DFT results

- Si5Ge3Sn2 [R3m], -0.75% biaxial strain in the (0001) plane: GFN1-xTB (tight binding) volume 24.4 Å³/atom
- cubic SrF₂ [Fm3̄m, no. 225]: HSE06 computed band gap 8.86 eV
- Ge7 Sn1 [Cm, no. 8], P = 0.5 GPa: PBE lattice constant a 13.74 Å, lattice constant b 4.142 Å, lattice constant c 7.189 Å, density 5.169 g/cm³, mean distance to the nearest neighbour 2.506 Å, shortest distance from Sn to its first shell of neighbours 2.616 Å
- Au1 Cl6 Na2 Y1 [Fm3̄m, no. 225]: PBE lattice constant a 10.65 Å, density 2.993 g/cm³, mean distance to the nearest neighbour 2.854 Å
- rhombohedral BaTiO3 [R3m], at 10 GPa: PBE (remark: without LO-TO splitting) top optical phonon 513 cm-1; vs experiment: BaTiO3 (R3m) at ambient pressure: highest zone-centre phonon 522 cm⁻¹ (single crystal, Raman scattering)
- Ge1 S4 Sb2 [I4̄m2, no. 119]: PBE density 4.493 g/cm³, mean distance to the nearest neighbour 2.722 Å, lattice constant a 5.493 Å, lattice constant c 10.89 Å, mean distance from the S site to its first shell of neighbours 2.739 Å
- Mo1 Se1 Te1 [P3̄m1, no. 164], (0001)-plane biaxial strain: +3%, cell clamped out of plane: r²SCAN+rVV10 computed smallest direct gap 1.131 eV
- I3 Pb1 Tl1 [Pm3̄m, no. 221], P = 4 GPa: GW (G0W0 from PBE) computed smallest direct gap 1.365 eV; vs experiment: I3 Pb1 Tl1 (Cmcm) at ambient pressure: band gap 2.17 eV (single crystal, UV-vis-IR absorption spectroscopy)
- Bi1 Hf2 Li1 O6 [I4̄2m, no. 121]: PBE (remark: doubtful) hole mass (harmonic mean over directions) 1.666 m_e
- In1 Li2 Pt1 [F4̄3m, no. 216]: r²SCAN density of states within about 0.2 eV of the Fermi level 0.338 states/eV per atom, mean Fermi velocity 9.204 10⁵ m/s, shear modulus (Hill average) 24.61 GPa, Young's modulus (Hill average) 66.98 GPa, elastic constant C11 92.01 GPa, elastic constant C12 74.30 GPa
- Al1 In1 N4 Sc2 [P2/m, no. 10]: PBEsol mean electron mass 0.49 m_e
- Ge1 O4 Sn2 Zn1 [Cm, no. 8], P = 2 GPa: rev-vdW-DF2 longest distance from Sn to its first shell of neighbours 2.353 Å, change in volume -3.964 %
- Ir1 O2 [P4₂/mnm, no. 136], ε_[001] = +1%, uniaxial: SCAN density of states within about 0.2 eV of the Fermi level 0.469 states/eV per atom, energy relative to the unstrained cell 1.854 meV/atom, uniaxial stress, positive in tension 5.499 GPa
- Pb1 Te2 Zn1 [P4̄m2, no. 115]: PBE mean electron mass 0.24 m_e
- Si2CGe [R3m], -1.5% uniaxial strain along [0001]: PBE computed band gap 0.00 eV
- BaCu2PBr [I4mm]: PET-OMAD-S (machine-learned potential) (remark: without LO-TO splitting) top optical phonon 386 cm-1
- hexagonal BaZrSe₃, P = 2 GPa: MACE-MPA-0 (machine-learned potential) lowest optical phonon at the zone centre (negative if imaginary) -38.55 cm⁻¹
- full-Heusler Co₂FeGe: PBE (remark: doubtful) density of states within about 0.2 eV of the Fermi level 0.725 states/eV per atom, spin polarisation near the Fermi level -47.19 %
- O6 Ru1 Sr2 Zr1 [I4/m, no. 87]: PBEsol density 6.030 g/cm³, mean distance to the nearest neighbour 2.109 Å, lattice constant a 5.627 Å
- B2 CoFe, P = 7.5 GPa: MEAM (force field) volume 11.3 Å³/atom; vs experiment: CoFe (Pm-3m) at ambient pressure: volume 11.66 Å³/atom (diffraction)
- Hf1 Si8 Ta1 Ti1 V1 [Cm, no. 8], ε_[010] = +2%, uniaxial: MACE-MPA-0 (machine-learned potential) volume 14.7 Å³/atom
- C1 Fe2 O1 [R3̄m, no. 166], AFM, alternating (112̄0) planes: LDA net moment 0.00 μB/atom
- TiVO4 [P-421m], +0.5% biaxial strain in the (001) plane: LAK net moment 0.17 μB/atom
- Cd3 S5 Se1 Zn3 [P3m1, no. 156]: PBEsol computed smallest direct gap 1.142 eV
- Cl1 N1 Zr1 [R3̄m, no. 166], P = 3 GPa: vdW-DF-cx volume 16.2 Å³/atom; vs experiment: Cl1 N1 Zr1 (R-3m) at ambient pressure: volume 17.29 Å³/atom (diffraction)
- LaCo2Ge2 [I4/mmm]: PET-OMat-S (machine-learned potential) volume 17.3 Å³/atom
- PbHgSe2 [Cm]: mBJ computed band gap 1.12 eV
- paraelectric LiNbO₃, biaxially strained by -3% in the (112̄0) plane: PBE lattice constant a 5.129 Å, lattice constant c 13.37 Å, density 4.724 g/cm³, mean distance to the nearest neighbour 1.945 Å, shortest distance from Li to its first shell of neighbours 1.934 Å, longest distance from Li to its first shell of neighbours 1.961 Å; vs experiment: unstrained LiNbO3 (R-3c): a = 5.138, c = 13.499 Å (diffraction); unstrained LiNbO3 (trigonal, R3c): density 4.64 g/cm³ (X-ray density)
- Cd3 Hg1 Se2 Te2 [P3m1, no. 156]: SevenNet-l3i5+D3(BJ) (machine-learned potential) shear modulus (Hill average) 10.03 GPa, Young's modulus (Hill average) 27.86 GPa, elastic constant C11 54.18 GPa, elastic constant C12 38.77 GPa, elastic constant C13 30.10 GPa, elastic constant C33 68.98 GPa
- Nb1 O4 V1 [Cmmm, no. 65]: PBE density of states within about 0.2 eV of the Fermi level 0.560 states/eV per atom, spin polarisation near the Fermi level 82.70 %, largest spin moment on one atom 1.502 μB
- CaSnO2I2 [P4mm], at 2 GPa: LDA volume 20.3 Å³/atom
- ZrVC2 [R-3m]: PBE volume 10.9 Å³/atom